Be<sub>15</sub>CaS<sub>16</sub> (I-43m) was studied in DFT-r2SCAN, where its volume equals 15.3 Å³/atom.

Within r2SCAN+rVV10, YBa<sub>3</sub>Te<sub>2</sub>Se<sub>3</sub> (P6<sub>3</sub>/mcm) is found to have a volume of 32.4 Å³/atom.

alpha-TiNBr (Pmmn) was studied in r2SCAN+D4, where its volume equals 18.4 Å³/atom. As measured, TiNBr (Pmmn) has a volume of 18.26 Å³/atom (diffraction).

Within DFT-r2SCAN, ZnIrF6 (R-3) is found to have a volume of 12.4 Å³/atom.

SnBaNa<sub>2</sub>Te<sub>4</sub> (I-42m) was studied in r2SCAN+rVV10, where its volume equals 33.3 Å³/atom.

Within DFT-r2SCAN, AlTaN2 (P63/mmc) is found to have a volume of 9.4 Å³/atom.

Cu<sub>4</sub>TlSe<sub>3</sub> (Pnnm) was studied in DFT-r2SCAN, where its volume equals 19.6 Å³/atom.

Within DFT-r2SCAN, AcCoO<sub>3</sub> (Pm-3m) (NM calculation) is found to have a volume of 11.5 Å³/atom.